Simulation summary

Calculations on the Rh-Ir-Pt-Al compound Rh₂Ir₂Pt₂Al₇ in R3̄m with DFT (r2SCAN) yield a net moment of 0.00 μB per atom. With DFT (PBE), we obtain for ZrCo2Ge2 in I4/mmm a net moment of 0.00 μB per atom. With r2SCAN+rVV10, we obtain for α-uranium trioxide in P3̄m1 a volume of 12.7 Å³ per atom. When UO3 (Pm-3m) is measured, the volume is 18.06 Å³/atom (diffraction). With r2SCAN+U fit to orders, Monte Carlo, we obtain for Tl2FePdF6 in P4/mmm a Néel temperature by the fit to orders of 576 K. Calculations on the Ba-Al compound BaAl₂ in P6/mmm with DFT (r2SCAN) yield an energy of formation of -0.26 eV per atom. With hybrid DFT (HSE06), we obtain for CaHg(SeO₃)₂ in P2₁/c a calculated least direct gap of 4.66 eV. Calculations on LiH₆AsO₆ in P31c with r2SCAN+rVV10 yield a volume of 7.1 Å³ per atom. With r2SCAN+U, we obtain for the sodium vanadium bromide NaV₂Br₆ in Fdd2 an energy of formation of -1.25 eV per atom.